r2SCAN predicts that Fe2Pd3Pt3 in No. 69 (remark: not the ground state) has an E_form of -0.2 eV/atom.
r2SCAN+D3(BJ) gives ClF3H2Na6 in No. 8 (remark: doubtful: it includes the strain energy of another functional's geometry) an E_form of -1.9 eV/atom.
r2SCAN predicts that Mo10NbTaW4 in No. 123 has an E_form of -0.1 eV/atom.
r2SCAN predicts that Y5Sn3 in I4/mcm has an E_form of -0.8 eV/atom. Experimentally, Y5Sn3 (P63/mcm) has a formation enthalpy of -582.4 kJ/mol, or -0.7545 eV/atom (calorimetry).
rSCAN gives AsRuTe in No. 14 (remark: doubtful: it includes the strain energy of another functional's geometry) an E_form of -0.5 eV/atom.
BEEF-vdW gives AsGaSn2 in No. 122 an E_form of -0.1 eV/atom.
GAM predicts that Br2ClCs2Hg2I3 in No. 6 has an E_form of -1.0 eV/atom.
LDA gives CdHg2STe3Zn in No. 38 an E_form of -0.3 eV/atom.
OFR2 gives AuMgRbTe2 in No. 67 (remark: doubtful: it includes the strain energy of another functional's geometry) an E_form of -0.8 eV/atom.
AM05 predicts that AsCs2PS6 in No. 44 (remark: doubtful: it includes the strain energy of another functional's geometry) has an E_form of -0.6 eV/atom.
r2SCAN+SOC gives Rh3W in No. 59 (remark: doubtful: it includes the strain energy of another functional's geometry) an E_form of -0.3 eV/atom.
r2SCAN predicts that Hf2N5VZr2 in No. 12 has an E_form of -1.8 eV/atom.
BEEF-vdW predicts that Cu2LaLuO6 in No. 155 has an E_form of -2.0 eV/atom.
PET-OMat-S+D3(BJ) (machine-learned potential) gives Bi2STeCl2 in P3m1 an E_form of -0.7 eV/atom.
PBEsol gives As2FeHf6 in No. 189 an E_form of -0.7 eV/atom.
r2SCAN gives CrMoPd2Pt2 in No. 25 (remark: doubtful: it includes the strain energy of another functional's geometry) an E_form of -0.1 eV/atom.
GAM predicts that Sr2ZnPAs in Cmc21 (remark: doubtful: it includes the strain energy of another functional's geometry) has an E_form of -0.5 eV/atom.
LDA gives Hf2TiRu4Al in Pmmm (remark: doubtful: it includes the strain energy of another functional's geometry) an E_form of -0.7 eV/atom.
PET-OMAD-S (machine-learned potential) predicts that Ba2PdSn6 in No. 164 has an E_form of -0.6 eV/atom.
r2SCAN predicts that Hf2LaO14Y3Zr2 in No. 12 has an E_form of -3.9 eV/atom.
r2SCAN+rVV10 predicts that 413 MAX phase AlN3Ti4 has an E_form of -1.7 eV/atom.
r2SCAN gives Al8AsN2P4Sb in No. 42 an E_form of -0.6 eV/atom.
HSE06 gives Cd3Hg2STe4 in No. 1 an E_form of -0.5 eV/atom.
HSE06 gives Ba4Hg2As3P in Cm an E_form of -1.0 eV/atom.
r2SCAN+rVV10+SOC predicts that Hf3NTi in No. 38 has an E_form of -0.8 eV/atom.
PET-OMat-S (machine-learned potential) predicts that Br2Cl4Cs2Nb in No. 139 has an E_form of -1.7 eV/atom.
PBEsol predicts that As2CuFeO6 in No. 146 has an E_form of -1.0 eV/atom.
PET-OMAD-S (machine-learned potential) gives Ag2Al3AuLa12Zn6 in No. 12 (remark: doubtful: this method may have relaxed the cell to another structure than the given one) an E_form of -0.4 eV/atom.
PBEsol gives AlCaSiZn2 in No. 119 an E_form of -0.3 eV/atom.
PBEsol gives La2MoO6 in No. 142 an E_form of -3.0 eV/atom.
PBEsol gives FeRhPdZn in F-43m an E_form of -0.2 eV/atom.
r2SCAN+rVV10 predicts that ClHgIn in No. 139 has an E_form of -0.6 eV/atom.